DFT results

Pb2AlNbO6 (space group Pmm2); HSE06; calculated E_gap 2.83 eV
ordered BiSbSe₀.₅Te₂.₅ (space group C2/m); GW (G0W0@HSE06); calculated E_gap 0.43 eV
Ga3NPAs (space group P3m1), at 15 GPa; HSE06; calculated E_gap 0.00 eV
Pt₃Cu₂ (space group R3̄m), at 16 GPa; PBEsol; calculated E_gap 0.00 eV
ordered SnYCuAs₁.₅P₀.₅ (space group Cm); HISS; calculated E_gap 0.00 eV
Al₂B₄N₅Sb (space group R3); MS2; calculated E_gap 2.90 eV
ordered Ta₁.₅Nb₀.₅W (space group Cmm2); HISS; calculated E_gap 0.00 eV
TaMoVCrC₂ (space group P4mm), -1% axial strain in the [110] direction; r2SCAN; calculated E_gap 0.00 eV
O1-NiO2 (space group P-3m1); DSH; calculated E_gap 3.23 eV
CaLaTeSe (space group R3m); rev-vdW-DF2; calculated E_gap 0.00 eV
HfTi₂SiC₄ (space group P3m1), +0.8% biaxial strain parallel to (0001); PBEsol+DMFT; calculated E_gap 0.84 eV
MoPd3 (space group Pmmn); HSE06; calculated E_gap 0.00 eV
CdI2-type SiS₂, [112̄0] axis strained by +1%, remaining dimensions unchanged; optB88-vdW; calculated E_gap 1.30 eV
Ga₂O₃ (space group R3̄); HSE06; calculated E_gap 4.54 eV [experiment: Ga2O3 (β, monoclinic): band gap 4.8 eV (approximate)]
karrooite (MgTi2O5) (space group Cmcm); DD-RSH-CAM+SOC; calculated E_gap 5.97 eV [experiment: band gap 3.6 eV (298 K)]
Cd₂Nb₂S₇ (space group C2/m); HSE06; calculated E_gap 1.20 eV
Ba4SrTe5 (space group R-3m), +3.6% uniaxial strain along [0001]; optB88-vdW; calculated E_gap 1.60 eV
Fe₅W₃ (space group R32); AM05; calculated E_gap 0.00 eV
VCu (space group Pmma); WC; calculated E_gap 0.00 eV
ordered In₀.₅Al₁.₅NAs (space group P3m1), at 20 GPa; r2SCAN; calculated E_gap 0.00 eV
scheelite-type YVO₄; HSE06; calculated E_gap 4.35 eV [experiment: YVO4 (zircon, I41/amd): band gap 3.8 eV (single crystal, optical absorption and reflectance)]
RbKZrF₆ (space group P312); HSE06; calculated E_gap 9.05 eV
GaAs (space group P6₃mc), at the lattice parameters of InAs; HSE06; calculated E_gap 0.00 eV [experiment: unstrained GaAs (zincblende, F-43m): band gap 1.43 eV]
ordered Cd₀.₅Hg₀.₂₅Zn₀.₂₅Se (space group Pmm2); r2SCAN; calculated E_gap 0.63 eV